With DFT-r2SCAN, we obtain for NbFeSb (niobium iron antimonide) [F-43m] a bulk modulus B<sub>0</sub> of 179 GPa.
With DFT-r2SCAN, we obtain for skutterudite Ir<sub>2</sub>Sn<sub>3</sub>Te<sub>3</sub> a bulk modulus B<sub>0</sub> of 93 GPa.
With DFT-r2SCAN, we obtain for elpasolite-type GaNaK<sub>2</sub>F<sub>6</sub> [Fm-3m] a bulk modulus B<sub>0</sub> of 53 GPa. Experimentally, GaNaK2F6 (Fm-3m) has a bulk modulus of 51.3 GPa.
With DFT-r2SCAN, we obtain for hexagonal trisodium phosphide a bulk modulus B<sub>0</sub> of 27 GPa. In experiments on it, the bulk modulus is 26.5 GPa (hexagonal Na3As-type, powder, 300 K, XRD pressure-volume data).
Calculations on WTi<sub>2</sub>O<sub>6</sub> [P-31m] with r2SCAN+U yield a bulk modulus B<sub>0</sub> of 235 GPa.
With DFT-r2SCAN, we obtain for ScAlGe [Cmcm] a bulk modulus B<sub>0</sub> of 96 GPa.
With DFT-r2SCAN, we obtain for AlNb<sub>4</sub>C<sub>2</sub> [P6<sub>3</sub>/mmc] a bulk modulus B<sub>0</sub> of 206 GPa.
With r2SCAN+rVV10, we obtain for TaInMg<sub>2</sub>O<sub>6</sub> [R3] a bulk modulus B<sub>0</sub> of 173 GPa.
Calculations on NbTi<sub>3</sub> [Pmmn] with DFT-r2SCAN yield a bulk modulus B<sub>0</sub> of 127 GPa.
With DFT-r2SCAN, we obtain for magnesium metasilicate post-perovskite [Cmcm] a bulk modulus B<sub>0</sub> of 225 GPa. As measured, it has a bulk modulus of 248 GPa (post-perovskite, zero-pressure value from equation-of-state fit to high-pressure data, laser-heated diamond anvil cell).
With DFT-r2SCAN, we obtain for Co<sub>5</sub>Ta<sub>3</sub>B<sub>2</sub> [P4/mbm] a bulk modulus B<sub>0</sub> of 260 GPa.
Calculations on AuNa<sub>2</sub>Sb [Cmcm] with DFT-r2SCAN yield a bulk modulus B<sub>0</sub> of 28 GPa.
With DFT-r2SCAN, we obtain for PaNaO<sub>3</sub> [Pm-3m] a bulk modulus B<sub>0</sub> of 144 GPa.
With DFT-r2SCAN, we obtain for Zn<sub>2</sub>Ca<sub>3</sub>Ge<sub>3</sub> [Cmcm] a bulk modulus B<sub>0</sub> of 54 GPa.
Calculations on TaCu<sub>3</sub>Se<sub>3</sub>S [R3m] with r2SCAN+D4 yield a bulk modulus B<sub>0</sub> of 42 GPa.
With DFT-r2SCAN, we obtain for Y<sub>6</sub>C<sub>3</sub>Te<sub>2</sub> [R-3m] a bulk modulus B<sub>0</sub> of 77 GPa.
With DFT-r2SCAN, we obtain for Rh3S8 [R-3] a bulk modulus B<sub>0</sub> of 108 GPa.
With r2SCAN+U, we obtain for Ba<sub>2</sub>V<sub>3</sub>O<sub>9</sub>H [P2<sub>1</sub>/m] a bulk modulus B<sub>0</sub> of 82 GPa.
With DFT-r2SCAN, we obtain for MgBiF<sub>6</sub> [R-3] a bulk modulus B<sub>0</sub> of 22 GPa.
With DFT-r2SCAN, we obtain for ordered Ti<sub>2</sub>In<sub>0.5</sub>Al<sub>0.5</sub>N [P-3m1] a bulk modulus B<sub>0</sub> of 161 GPa.
Calculations on AgRb<sub>3</sub>Si<sub>4</sub> [Pmmn] with DFT-r2SCAN yield a bulk modulus B<sub>0</sub> of 21 GPa.
Calculations on MnBaTeO<sub>6</sub> [P312] with r2SCAN+U yield a bulk modulus B<sub>0</sub> of 103 GPa.
With r2SCAN+U, we obtain for Rb<sub>2</sub>W<sub>2</sub>O<sub>7</sub> (rubidium ditungstate) [P2<sub>1</sub>/c] a bulk modulus B<sub>0</sub> of 57 GPa.
Calculations on Sn<sub>4</sub>Rh<sub>6</sub>B [P6<sub>3</sub>/mmc] with DFT-r2SCAN yield a bulk modulus B<sub>0</sub> of 163 GPa.